{"compound": "triclinic B5Se9Cl3", "space_group": "P1, No. 1", "method": "r2SCAN+rVV10", "volume [Å³/atom]": 25.0}
{"compound": "trigonal lithium barium telluride Li2BaTe2", "space_group": "P-3m1, No. 164", "method": "DFT (PBE)", "volume [Å³/atom]": 31.6}
{"compound": "tetragonal thallium indium sulfide (TlInS2)", "space_group": "I4/mcm, No. 140", "measured": "TlInS2 (P63/mmc): volume = 23.43 Å³/atom (diffraction)", "method": "DFT (PBEsol)", "volume [Å³/atom]": 24.8}
{"compound": "tetragonal sodium molybdenum oxide Na2Mo3O9", "space_group": "P4/mmm, No. 123", "method": "r2SCAN meta-GGA", "volume [Å³/atom]": 12.1}